Computed values

cubic pyrochlore Cd<sub>2</sub>Re<sub>2</sub>O<sub>7</sub> / BLYP / volume 13 Å³ per atom [expt.: volume 12.13 Å³/atom (diffraction)]
Cu<sub>2</sub>GaRuO<sub>4</sub> [P-3m1, no. 164] / DFT (r2SCAN) / volume 11 Å³ per atom